When unstrained CuGaTe2 (chalcopyrite, I-42d) is measured, the band gap is 1.23 eV. RS-DDH gives chalcopyrite copper gallium telluride (uniaxial strain ε = +0.75% along [001]) a calculated E$_{g}$ of 1.0 eV.
SCAN+rVV10 predicts that Y3GaAl2N6 (space group P3m1) has an average volume per atom of 14 Å3/atom.
DFT (LDA) gives MnGa4 (space group Im-3m) (+1% biaxial strain in the (001) plane) a total magnetic moment per atom of 0.0 μ_B/atom.
rVV10 predicts that MgHfIrZn (space group F-43m) has a ΔE$_{f}$ of -0.5 eV/atom.
DFT (LDA) gives Au$_{2}$CdSnTe$_{4}$ (space group I-42m) a ΔE$_{f}$ of -0.1 eV/atom.
DD-r2SCANH gives Ruddlesden–Popper antiperovskite Li$_{7}$O$_{2}$Br$_{3}$ a calculated E$_{g}$ of 7.5 eV.
DFT (r2SCAN) predicts that BeHgZn3S5 (space group R3m) has an average electron effective mass of 0.23 m0.
DFT (r2SCAN) gives ordered Cd$_{0.75}$Hg$_{0.25}$S (space group P-43m) (remark: without LO-TO splitting) a highest phonon wavenumber at q = 0 (without LO–TO splitting) of 285 cm⁻¹.
MACE-MPA-0 (machine-learned potential) predicts that SrRhGa (space group P4/nmm) has a ΔE$_{f}$ of -0.6 eV/atom.
DFT (r2SCAN) gives W$_{4}$Nb$_{7}$Mo (space group I4/mmm) (remark: without LO-TO splitting) a highest phonon wavenumber at q = 0 (without LO–TO splitting) of 246 cm⁻¹.
PET-OMAD-S (machine-learned potential) predicts that WMn$_{2}$Si (space group Fm-3m) has an average volume per atom of 12 Å3/atom.
r2SCAN+rVV10 predicts that W$_{2}$O$_{2}$I$_{5}$Br$_{3}$ (space group P1) has an average volume per atom of 29 Å3/atom.
PET-OMAD-S (machine-learned potential) gives BeZn$_{3}$S$_{2}$Se$_{2}$ (space group R3m) an average volume per atom of 19 Å3/atom.
MACE-MPA-0 (machine-learned potential) gives Ti2TaW2N5 (space group P3m1) a lowest q = 0 optical phonon frequency ν$_{opt}$ (minus sign if imaginary) of 64.16 cm⁻¹.
DFT (PBEsol) gives CdZnHg$_{2}$STe$_{3}$ (space group Amm2) (-2.4% (001) biaxial strain) an average volume per atom of 30 Å3/atom.
DFT (r2SCAN) predicts that SrZn$_{2}$Y (space group Fm-3m) has a ΔE$_{f}$ of -0.2 eV/atom.
DFT (r2SCAN) gives Bi4SeS3Te2 (space group Pm) a hole eff. mass (directional harmonic avg.) of 0.849 m0.
DFT (LDA) predicts that Ti6AuAs2 (space group P-62m) has an average volume per atom of 16 Å3/atom.
DFT (LDA) predicts that Ga$_{6}$P$_{2}$As$_{3}$Sb (space group P-4m2) (remark: without LO-TO splitting) has a highest phonon wavenumber at q = 0 (without LO–TO splitting) of 361 cm⁻¹.
When Ba2In2O5 (Ima2) is measured, the optical gap is 2.94 eV (at an unstated temperature, by diffuse reflectance spectroscopy, on a polycrystal). AM05 gives barium indate (Ba$_{2}$In$_{2}$O$_{5}$) (space group Ima2) (+2% equibiaxial strain in (001), other strain components zero) a calculated E$_{g}$ of 0.9 eV.
r2SCAN+rVV10 predicts that Co3NCl2I (space group Pm) has a lowest q = 0 optical phonon frequency ν$_{opt}$ (minus sign if imaginary) of 74.38 cm⁻¹.
hybrid DFT (HSE06) predicts that epsilon-dititanium nitride (-2% (110) biaxial strain) has a DOS near E$_{F}$ (about ±0.2 eV) of 0.333 states/eV per atom, an E$_{strain}$ of 16.64 meV atom⁻¹ and an avg. in-plane stress (+ = tension) of -11.61 GPa.
DFT (r2SCAN) predicts that Tl$_{2}$VF$_{6}$ (space group Fm-3m) has a spin polarization near E$_{F}$ of 100 %.
optB88-vdW gives FePt$_{2}$Cu (space group P4/mmm) a total magnetic moment per atom of 0.9 μ_B/atom.